With HSE06, we obtain for NpNi2Si2 (space group I4/mmm) (remark: doubtful: the cells may be in different spin or electronic states, so their differences needn't come from the stated change) a highest spin magnetic moment among all atomic sites of 3.111 μ_B.
Calculations on IrAuF6 (space group R-3) with PBEsol (remark: doubtful) yield a highest spin magnetic moment among all atomic sites of 0.661 μ_B.
With PBEsol+U+D4, we obtain for K2PuCl6 (space group C2/m) a highest spin magnetic moment among all atomic sites of 4.008 μ_B.
With B3LYP, we obtain for MnZnSc4Se8 (space group F-43m) a highest spin magnetic moment among all atomic sites of 4.401 μ_B.
Calculations on 1T-Gd2CCl2 (space group P-3m1) with rVV10 yield a highest spin magnetic moment among all atomic sites of 6.930 μ_B.
With rVV10, we obtain for C16H24Cl4CuN2 (space group C2) a highest spin magnetic moment among all atomic sites of 0.501 μ_B.
Calculations on Fe4TiSnO8 (space group I-4m2) with r²SCAN yield a highest spin magnetic moment among all atomic sites of 3.630 μ_B.
With r²SCAN+rVV10, we obtain for alpha-NiMoO4 (+2.4% biaxial strain in the (001) plane, other dimensions held) a highest spin magnetic moment among all atomic sites of 1.677 μ_B, an E(ε) − E(0) of 12.74 meV/atom and a half-trace of the in-plane stress tensor (compression negative) of 6.590 GPa. When unstrained NiMoO4 (C2/m) is measured, the ordered moment is 1.62 μB (for Ni, 1.5 K, neutron powder diffraction).
With HSE06, we obtain for wurtzite MnS (at 2 GPa) (remark: not the ground state) a highest spin magnetic moment among all atomic sites of 4.500 μ_B. When MnS (wurtzite, P63mc) at ambient pressure is measured, the ordered moment is 5 μB (for Mn).
With HSE06, we obtain for Mg2CuAs2O8 (space group P-1) a highest spin magnetic moment among all atomic sites of 0.743 μ_B.
With HSE06, we obtain for Mn2AlGaN (space group P4/mmm) (on the lattice of Mn2RuGaN) a highest spin magnetic moment among all atomic sites of 3.569 μ_B.
Calculations on LaNiO6Br (space group P312) (on the lattice of LaNiO6I) with PBEsol+SOC yield a highest spin magnetic moment among all atomic sites of 1.506 μ_B and a magnitude of the largest atomic orbital magnetic moment of 0.137 μ_B.
With LDA, we obtain for Mn6Te5S (space group R3) a highest spin magnetic moment among all atomic sites of 4.234 μ_B.
With HSE06, we obtain for U2RuGa8 (space group P4/mmm) (remark: not the ground state; doubtful) a highest spin magnetic moment among all atomic sites of 2.349 μ_B.
Calculations on MgVO3 (space group Cmcm) with HSE06 yield a highest spin magnetic moment among all atomic sites of 0.715 μ_B and a median optical excitation energy of 9.870 eV.
Calculations on H4NiO2I2 (space group Pmna) (at 2.5 GPa) with LDA+U yield a highest spin magnetic moment among all atomic sites of 1.645 μ_B.
Calculations on NiWO4 (space group P2/c) with HISS (remark: not the ground state) yield a highest spin magnetic moment among all atomic sites of 1.782 μ_B. Experiment gives it an ordered moment of 2.25 μB (for Ni, by neutron diffraction, on a single crystal).
Calculations on Pb2ZnOsO6 (space group I4/m) with HSE06 yield a highest spin magnetic moment among all atomic sites of 1.615 μ_B.
Calculations on MnAl2Ge (space group Cmcm) (spins alternating (001) planes) with PBEsol yield a highest spin magnetic moment among all atomic sites of 0.712 μ_B and an energy relative to the FM-initialized state of -3.43 meV per Mn atom.
Calculations on FeIn2SnO6 (space group R-3) (spins alternating (10-11) planes) with HISS yield a highest spin magnetic moment among all atomic sites of 3.591 μ_B.
With PBEsol, we obtain for Li2MnCl4 (space group I-4) (spins up-up-down) a highest spin magnetic moment among all atomic sites of 4.335 μ_B and a relative total energy (ferromagnetic start = 0) of -1.211 meV per Mn atom.
With HSE06+D3(BJ), we obtain for VMoS2Se2 (space group R3m) a highest spin magnetic moment among all atomic sites of 1.187 μ_B.
Calculations on Sn2MnSe3S3 (space group Cm) (+1% biaxial strain in the (001) plane) with r²SCAN+rVV10 yield a highest spin magnetic moment among all atomic sites of 3.378 μ_B.
Calculations on Sr2NiO2Cl2 (space group I4/mmm) (spins ferromagnetic) with HSE06 (remark: doubtful: the run may have ended in a false, metastable or unconverged electronic or spin state) yield a highest spin magnetic moment among all atomic sites of 0.009 μ_B.